Calculated properties

Formula	Space group	System	observed	Method	Remark	Result
cubic AgCu2Bi	#216	fixed AgCu2Sn cell	-	RPBE	-	average DOS within approximately ±0.2 eV of the Fermi level 0.329 states/eV per atom; ⟨vF⟩ 7.444 10⁵ m/s
tetragonal BaAl4	#139	at p = 2 GPa	-	PBEsol	-	average DOS within approximately ±0.2 eV of the Fermi level 0.262 states/eV per atom
B1 ZnTe	-	-	-	SCAN	-	average DOS within approximately ±0.2 eV of the Fermi level 0.462 states/eV per atom; ⟨vF⟩ 6.529 10⁵ m/s
tetragonal NaZn2Ge2	#139	-	-	PBEsol	-	average DOS within approximately ±0.2 eV of the Fermi level 0.192 states/eV per atom
Li2Mg4CoAu	R-3m	-	-	r2SCAN	-	average DOS within approximately ±0.2 eV of the Fermi level 0.501 states/eV per atom
tetragonal NbZrO4	#123	+1.2% axial strain in the [110] direction	-	PBE	-	average DOS within approximately ±0.2 eV of the Fermi level 0.759 states/eV per atom; E_strain 2.120 meV atom⁻¹; uniaxial stress σ (positive in tension) 5.109 GPa
hcp Cu	P63/mmc	+2.4% biaxial strain in the (11-20) plane	-	WC	-	average DOS within approximately ±0.2 eV of the Fermi level 0.328 states/eV per atom; ⟨vF⟩ 9.678 10⁵ m/s; mean biaxial stress (tension positive) 5.320 GPa
cubic Li2InSn	#225	-	-	r2SCAN	-	average DOS within approximately ±0.2 eV of the Fermi level 0.252 states/eV per atom
rhombohedral PbSi3	#160	-	-	WC	-	average DOS within approximately ±0.2 eV of the Fermi level 0.121 states/eV per atom
L12 PdAu3	#221	+3% axial strain in the [001] direction	-	PBEsol	-	average DOS within approximately ±0.2 eV of the Fermi level 0.332 states/eV per atom; E_strain 2.716 meV atom⁻¹; uniaxial stress σ (positive in tension) 1.800 GPa
hexagonal VReS2Te2	#187	fixed MoReS2Te2 cell	-	LDA	-	average DOS within approximately ±0.2 eV of the Fermi level 0.691 states/eV per atom
L12 LaPd3	Pm-3m	-	-	PBEsol+SOC	-	average DOS within approximately ±0.2 eV of the Fermi level 0.253 states/eV per atom; ⟨vF⟩ 7.214 10⁵ m/s
MnNi2Zn	Pmmm	+3% shear strain between [010] and [100]	-	r²SCAN+rVV10	-	average DOS within approximately ±0.2 eV of the Fermi level 0.358 states/eV per atom; ⟨vF⟩ 5.809 10⁵ m/s; spin polarization P close to the Fermi level -0.39 %; highest spin moment of any atom 3.725 Bohr magnetons
Fe2CoNi	Cmmm	-	-	TPSS	-	average DOS within approximately ±0.2 eV of the Fermi level 0.857 states/eV per atom; ⟨vF⟩ 3.022 10⁵ m/s; spin polarization P close to the Fermi level -53.99 %; highest spin moment of any atom 2.571 Bohr magnetons
SnV2S6	-	nanosheet	-	r2SCAN	-	average DOS within approximately ±0.2 eV of the Fermi level 0.581 states/eV per atom; spin polarization P close to the Fermi level 99.35 %; highest spin moment of any atom 1.206 Bohr magnetons
cubic MgAg2In	#225	-4.5% axial strain in the [111] direction	-	PBEsol	doubtful: the k-mesh, or the interpolation on it, may be too coarse	average DOS within approximately ±0.2 eV of the Fermi level 0.205 states/eV per atom; ⟨vF⟩ 13.73 10⁵ m/s
cubic LiZnAuSn	#216	at p = 3 GPa	-	r2SCAN	-	average DOS within approximately ±0.2 eV of the Fermi level 0.205 states/eV per atom; ⟨vF⟩ 11.34 10⁵ m/s
Ni	-	-	ordered moment = 0.62 μB (for Ni, neutron scattering)	LDA	-	average DOS within approximately ±0.2 eV of the Fermi level 1.594 states/eV per atom; ⟨vF⟩ 2.979 10⁵ m/s; spin polarization P close to the Fermi level -79.56 %; highest spin moment of any atom 0.629 Bohr magnetons
monoclinic Mn2AlSb	#4	+2% axial strain in the [001] direction	-	PBE	-	average DOS within approximately ±0.2 eV of the Fermi level 0.529 states/eV per atom; spin polarization P close to the Fermi level -39.34 %; highest spin moment of any atom 2.434 Bohr magnetons; E_strain 2.603 meV atom⁻¹; uniaxial stress σ (positive in tension) 2.785 GPa
Nb3ZrCN3	Pm	-2.4% biaxial strain in the (001) plane	-	r2SCAN	-	average DOS within approximately ±0.2 eV of the Fermi level 0.324 states/eV per atom
Ag2CuAl	P3m1	on the lattice of Ag2CuSn	-	RPBE	-	average DOS within approximately ±0.2 eV of the Fermi level 0.305 states/eV per atom; ⟨vF⟩ 8.326 10⁵ m/s
monoclinic TaNbN	#8	-0.8% equibiaxial strain in (001)	-	PBE	-	average DOS within approximately ±0.2 eV of the Fermi level 0.375 states/eV per atom; E_strain 2.074 meV atom⁻¹; mean biaxial stress (tension positive) -3.413 GPa
orthorhombic CoFe	#65	+1.5% axial strain in the [001] direction	unstrained CoFe (CuZn type, Pm-3m): ordered moment = 3 μB (for Fe, ordered state)	LDA	-	average DOS within approximately ±0.2 eV of the Fermi level 0.964 states/eV per atom; ⟨vF⟩ 3.388 10⁵ m/s; spin polarization P close to the Fermi level -64.07 %; highest spin moment of any atom 2.546 Bohr magnetons; E_strain 2.072 meV atom⁻¹; uniaxial stress σ (positive in tension) 4.204 GPa
rhombohedral PtCo3Si4	#146	-	-	r2SCAN	-	average DOS within approximately ±0.2 eV of the Fermi level 0.424 states/eV per atom
orthorhombic CuSn2	#65	fixed CuIn2 cell	-	PBEsol	-	average DOS within approximately ±0.2 eV of the Fermi level 0.393 states/eV per atom
monoclinic Au4Pb2P3Sb	#8	-2% axial strain in the [100] direction	-	PBEsol	-	average DOS within approximately ±0.2 eV of the Fermi level 0.356 states/eV per atom; E_strain 3.603 meV atom⁻¹; uniaxial stress σ (positive in tension) -2.410 GPa
orthorhombic V2S5	#65	-	-	PBE	-	average DOS within approximately ±0.2 eV of the Fermi level 0.515 states/eV per atom; spin polarization P close to the Fermi level 15.08 %; highest spin moment of any atom 0.634 Bohr magnetons
cubic IrSi2	#225	+2.4% axial strain in the [001] direction	-	PBEsol	-	average DOS within approximately ±0.2 eV of the Fermi level 0.339 states/eV per atom; ⟨vF⟩ 8.054 10⁵ m/s; E_strain 0.521 meV atom⁻¹; uniaxial stress σ (positive in tension) 0.796 GPa
tetragonal RuNiPt2	#123	fixed RuNiCu2 cell	-	PBEsol	-	average DOS within approximately ±0.2 eV of the Fermi level 1.196 states/eV per atom; ⟨vF⟩ 3.661 10⁵ m/s; highest spin moment of any atom 0.000 Bohr magnetons; isotropically averaged Drude plasma energy 7.874 eV; ab-plane unscreened plasma frequency 7.947 eV; intraband plasma energy for polarisation parallel to the c axis 7.724 eV
MnP-type PtSi	-	-	-	LDA	-	average DOS within approximately ±0.2 eV of the Fermi level 0.231 states/eV per atom
monoclinic Ru2PtNiAl4	#6	-	-	PBE	-	average DOS within approximately ±0.2 eV of the Fermi level 0.565 states/eV per atom
orthorhombic AgAl	#65	-	-	PBEsol	-	average DOS within approximately ±0.2 eV of the Fermi level 0.269 states/eV per atom; ⟨vF⟩ 10.51 10⁵ m/s